According to r²SCAN, Ti3TaAl2N2 in No. 156 has a lattice constant a of 2.980 Å and a cell length c of 13.77 Å. At the PBEsol level, Cs2Li2TiTe4 in No. 3 shows a lattice constant a of 6.624 Å, a lattice constant b of 6.599 Å, a cell length c of 8.005 Å, a volumetric mass density of 4.368 g/cc, a mean nearest-neighbor separation of 2.920 Å and a Li–neighbour distance averaged over the 4 closest atoms of 2.768 Å. At the r²SCAN level, Nb3Te4 in No. 176 shows a lattice constant a of 10.80 Å, a cell length c of 3.665 Å, a volumetric mass density of 7.082 g/cc, a mean nearest-neighbor separation of 2.806 Å and a Nb–neighbour distance averaged over the 8 closest atoms of 2.892 Å. In the lab, it shows a = 10.671, c = 3.647 Å (X-ray powder diffraction). At the r²SCAN level, Zn6Se5Te in No. 157 shows a lattice constant a of 7.013 Å and a cell length c of 6.660 Å. According to HSE06, avogadrite (KBF4) has a lattice constant a of 8.728 Å, a lattice constant b of 5.542 Å, a cell length c of 7.100 Å, a volumetric mass density of 2.435 g/cc, a mean nearest-neighbor separation of 1.624 Å and a minimum interatomic distance of 1.388 Å. Experimentally, KBF4 (Pnma) has a = 8.674, b = 5.496, c = 7.032 Å (diffraction, on the paper's own axes) and a density of 2.498 g/cm³ (orthorhombic, 293 K). At the r²SCAN level, Ta substituting for Ca (14-fold site) in SrCa8Mg4 in C2/m (1 in 16) shows a lattice constant a of 13.50 Å, a lattice constant b of 11.87 Å, a cell length c of 6.654 Å, a ⟨d⟩ from the doped site to its 14 NNs of 3.645 Å and a volumetric strain based on volume per atom of -4.458 %. At the PBEsol level, La4PdSeS2 in No. 10 shows a lattice constant a of 7.277 Å, a lattice constant b of 4.131 Å, a cell length c of 7.281 Å, a volumetric mass density of 6.474 g/cc, a mean nearest-neighbor separation of 2.927 Å and a S–neighbour distance averaged over the 6 closest atoms of 2.913 Å. According to r²SCAN, Zn3BN3 in P4/mmm has a lattice constant a of 3.036 Å, a cell length c of 7.905 Å, a volumetric mass density of 5.674 g/cc, a mean nearest-neighbor separation of 1.741 Å and a Zn–neighbour distance averaged over the 4 closest atoms of 2.165 Å. According to r2SCAN+rVV10, CuSiO3 in Pmma (remark: not the ground state) has a lattice constant a of 8.566 Å, a lattice constant b of 2.831 Å and a cell length c of 4.620 Å. Measurements on it find a = 8.774, b = 2.833, c = 4.636 Å (orthorhombic, CuGeO3 type, powder, standard setting, X-ray diffraction, on the paper's own axes). At the r²SCAN level, Bi substituting for Ta (BiTa) in Ta2GaC MAX phase (on 1 of 16 sublattice sites) shows a lattice constant a of 3.133 Å, a cell length c of 13.74 Å, a ⟨d⟩ from the doped site to its 3 NNs of 2.673 Å and a volumetric strain based on volume per atom of 3.068 %. According to r²SCAN, Cd substituting for Ga (next to 4 As) in Ga8P3As3Sb2 in Amm2 (1 in 16) has a lattice constant a of 4.009 Å, a lattice constant b of 8.095 Å, a cell length c of 23.11 Å, a ⟨d⟩ from the doped site to its 4 NNs of 2.593 Å and a volumetric strain based on volume per atom of 1.198 %. According to r²SCAN, IrNi2Ge2Si in No. 99 has a lattice constant a of 3.765 Å, a cell length c of 5.785 Å, a volumetric mass density of 9.779 g/cc, a mean nearest-neighbor separation of 2.356 Å and an Ir–neighbour distance averaged over the 9 closest atoms of 2.618 Å.